[r2SCAN] Zr2Fe2Ir4CoNi3Ga4 (#42) (remark: doubtful: it includes the strain energy of another functional's geometry): formation energy = -0.48 eV/atom
[r²SCAN+D3(BJ)] Xe (#225): calculated smallest direct gap = 6.943 eV; vs observed: Xe (solid, Fm-3m): band gap 9.33 eV
[HSE06] Pd8InSn2 (#12), lattice fixed to that of Au8InSn2: density of states within about 0.4 eV of the Fermi level = 0.351 states/eV per atom
[PBEsol] CePt (#63), +3.6% uniaxial deformation along [100]: net magnetic moment = 0.21 μB/atom
[PBEsol] Sn4Ge4SeSTe6 (#2), (001) plane strained biaxially by +2.4%: volume = 27.8 Å³/atom
[PBEsol] Ta4Pd (#69): density of states within about 0.2 eV of the Fermi level = 1.054 states/eV per atom
[PET-OMat-S (machine-learned potential)] NaLiMnS2 (#8): volume = 19.4 Å³/atom
[HSE06+D3(BJ)] C17H10N5O8Se4 (P-1) (remark: doubtful): mean electron effective mass = 6.35 m_e
[PBEsol] Ba3Y4O9 (#146), (10-10) plane strained biaxially by -2%: lattice constant c = 24.77 Å, density = 5.813 g/cm³, mean distance to the nearest neighbour = 2.271 Å, shortest distance from O to its first shell of neighbours = 2.170 Å, longest distance from O to its first shell of neighbours = 2.408 Å, strain normal to the (10-10) plane = 1.633 %; vs observed: unstrained Ba3Y4O9 (R3): a = 6.11, c = 25.187 Å (293 K, X-ray and neutron powder diffraction)
[PET-OMat-S (machine-learned potential)] Co2Cu3NiAl6 (#6), +1.5% uniaxial deformation along [001]: volume = 12.5 Å³/atom
[MS-B86bl] Hf4S6SeTe (P3m1): density of states within about 0.4 eV of the Fermi level = 0.194 states/eV per atom
[r2SCAN] Mg2CoAl (#194): density of states within about 0.2 eV of the Fermi level = 0.741 states/eV per atom, shear modulus (Hill average) = 38.19 GPa, Young's modulus (Hill average) = 98.37 GPa, elastic constant C11 = 139.8 GPa, elastic constant C12 = 73.31 GPa, elastic constant C13 = 53.19 GPa
[HSE06+D3] PtSeS (#10), P2/m site ordering, fraction of unlike pairs = 67%: lattice constant a = 6.239 Å, lattice constant b = 3.602 Å, lattice constant c = 11.14 Å, density = 8.251 g/cm³, mean distance to the nearest neighbour = 2.408 Å, β of the conventional cell = 100.2 °
[HSE06] Nb5W (P4/mmm): density of states within about 0.2 eV of the Fermi level = 0.962 states/eV per atom
[WC] WTiSi2C4 (#156), P3m1 site ordering, fraction of unlike pairs = 30% (remark: doubtful: it includes the strain energy of another functional's geometry): energy relative to the P3m1 order with 20% unlike pairs = 33.25 meV/atom
[HSE06] EuAuTeF (#129): largest spin moment on one atom = 6.885 μB
[GLLB-SC] C6Al2Cl10N2S4 (#2), pressure: 1.5 GPa (remark: doubtful): hole mass (harmonic mean over directions) = 4.298 m_e
[optB86b-vdW] C10H12Br2CuN4O2 (#2), pressure: 2 GPa: largest spin moment on one atom = 0.459 μB
[r2SCAN] FePdB2 (#74), ↑↓↑↓ spin stacking of (110) planes (remark: doubtful: it includes the strain energy of another functional's geometry): energy relative to the ferromagnetic start = -45.22 meV per Fe atom
[PBEsol] Rh2Pt2Cu3 (#12): bulk modulus = 228 GPa
[RPA@r²SCAN] Zn2ScPN4 (#82) (remark: doubtful: it includes the strain energy of another functional's geometry): formation energy = -0.78 eV/atom
[HSEsol] Sr4Zr3TiO12 (#123), pressure: 2 GPa: calculated smallest direct gap = 3.675 eV
[MGGAC] EuAgSeF (#129): spin polarisation near the Fermi level = 99.43 %, largest spin moment on one atom = 6.584 μB
[HSE06+D3] Bi2Te3 (P-3m1), -1% biaxial strain in the (0001) plane: lattice constant a = 4.320 Å, lattice constant c = 10.86 Å, density = 7.577 g/cm³, mean distance to the nearest neighbour = 3.073 Å, shortest distance from Te to its first shell of neighbours = 3.033 Å, longest distance from Te to its first shell of neighbours = 3.234 Å; vs observed: unstrained Bi2Te3 (tetradymite, R-3m): density 7.73 g/cm³
[mBEEF] FeSbO4 (C2): net magnetic moment = 0.00 μB/atom
[r2SCAN] HfSnTeS3, sheet: density of states within about 0.2 eV of the Fermi level = 0.159 states/eV per atom
[PBEsol+D3(BJ)] ordered Ba0.5Sr0.5O2 (#12), pressure: 4 GPa: volume = 14.2 Å³/atom
[mBEEF] UGeSe (I4/mmm), +0.5% uniaxial strain along [001]: net magnetic moment = 0.71 μB/atom
[PBEsol] VFePdNi (#10), lattice fixed to that of MnFePdNi: Poisson's ratio (Hill average) = 0.290, longitudinal speed of sound in a polycrystal = 5.812 km/s, transverse speed of sound in a polycrystal = 3.159 km/s, elastic Debye temperature = 452.0 K
[r2SCAN] Ca2CoCuO4 (Cmmm) (remark: doubtful): net magnetic moment = 0.25 μB/atom
[HSE06] Mg2TaN3 (C2/c), -1.5% uniaxial strain along [010]: calculated smallest direct gap = 3.439 eV, hole mass (harmonic mean over directions) = 0.587 m_e, energy relative to the unstrained cell = 1.019 meV/atom, uniaxial stress, positive in tension = -1.664 GPa
[PBEsol] ordered Mo0.5W0.5C (#187), lattice fixed to that of NbMoC2: density of states within about 0.2 eV of the Fermi level = 0.201 states/eV per atom, mean Fermi velocity = 4.918 10⁵ m/s, shear modulus (Hill average) = 246.3 GPa, Young's modulus (Hill average) = 587.5 GPa, elastic constant C11 = 587.9 GPa, elastic constant C12 = 171.8 GPa